Calculated properties

* CaF2 in No. 225: PET-OMAD-S (machine-learned potential) average volume per atom 13 Å^3/atom; vs measured: volume = 13.58 Å³/atom (diffraction)